{"compound": "ordered PtSe0.5S0.5", "space_group": "Fmmm, No. 69", "system": "-1.5% uniaxial strain parallel to [100]", "method": "rev-vdW-DF2", "calculated E_gap [eV]": 0.00}
{"compound": "MnCuSe2", "space_group": "P-4m2", "method": "HSE06", "calculated E_gap [eV]": 0.00}
{"compound": "BaSrBi2S5", "space_group": "Cm, No. 8", "system": "shear strain of +1.2% between the [100] and [010] directions", "method": "PBEsol", "calculated E_gap [eV]": 1.36}
{"compound": "TiRh3", "space_group": "R-3m, No. 166", "method": "HSE12s", "calculated E_gap [eV]": 0.00, "experiment": "TiRh3 (Pm-3m): band gap = 0 eV (a metal, no gap)"}
{"compound": "Cd2MgZn3S6", "space_group": "P1, No. 1", "method": "HSE06", "calculated E_gap [eV]": 2.98}
{"compound": "CaZnGeSe4", "space_group": "I-4", "method": "HSE06", "calculated E_gap [eV]": 2.88}
{"compound": "BaZn2O3", "space_group": "Immm, No. 71", "method": "DSH", "calculated E_gap [eV]": 4.07}
{"compound": "MgAgAs-type TiPtGe", "method": "optB88-vdW", "calculated E_gap [eV]": 0.88}
{"compound": "Ba2V3O9", "space_group": "P21, No. 4", "system": "-0.5% (001) biaxial strain", "method": "HSE12", "calculated E_gap [eV]": 3.65}
{"compound": "RbMgAgTe2", "space_group": "I-4m2, No. 119", "system": "at the lattice parameters of CsMgAgTe2", "method": "TASK", "calculated E_gap [eV]": 3.14}
{"compound": "InGaAlN3", "space_group": "Cm, No. 8", "method": "HSE06", "calculated E_gap [eV]": 2.43}
{"compound": "Cd2SiO4", "space_group": "P-3m1, No. 164", "method": "DD-r²SCANH", "calculated E_gap [eV]": 4.35}
{"compound": "InGa2B2Bi5", "space_group": "R3m", "method": "PBEsol", "calculated E_gap [eV]": 0.00}
{"compound": "K2PbO3", "space_group": "Cmc21, No. 36", "method": "TPSSh", "calculated E_gap [eV]": 2.44}
{"compound": "PtAu4", "space_group": "I4/m, No. 87", "system": "-0.75% (100) biaxial strain", "method": "HSE06", "calculated E_gap [eV]": 0.00}
{"compound": "GeS2", "space_group": "P3121", "system": "+0.75% biaxial strain in the (0001) plane", "method": "mBJ", "calculated E_gap [eV]": 2.76, "experiment": "unstrained GeS2 (phase not stated): band gap = 3.4 eV"}
{"compound": "Pb3HgSTe3", "space_group": "Pm, No. 6", "method": "DD-r²SCANH+SOC", "calculated E_gap [eV]": 1.04}
{"compound": "LaIn2BiTeS3", "space_group": "Pm, No. 6", "method": "LMBJ", "calculated E_gap [eV]": 0.69}
{"compound": "Ta2Se", "space_group": "P4/nmm, No. 129", "system": "-0.8% uniaxial strain parallel to [110]", "method": "rVV10", "calculated E_gap [eV]": 0.00, "experiment": "unstrained Ta2Se (P4/nmm): band gap = 0 eV (a metal, no gap)"}
{"compound": "CaCu3B2", "space_group": "P6/mmm, No. 191", "method": "LDA", "calculated E_gap [eV]": 0.00}
{"compound": "Al2Te3", "space_group": "Imm2", "method": "PBE0", "calculated E_gap [eV]": 2.48, "experiment": "Al2Te3 (phase not stated): band gap = 2.4 eV"}
{"compound": "Zr2N2O", "space_group": "C2/m, No. 12", "method": "PBEsol", "calculated E_gap [eV]": 2.19}
{"compound": "In7As2P5", "space_group": "R3m", "method": "HISS+SOC", "calculated E_gap [eV]": 1.17}
{"compound": "Mo4N3", "space_group": "I4/mmm, No. 139", "system": "at the lattice parameters of Nb4N3", "method": "HSE06", "calculated E_gap [eV]": 0.00}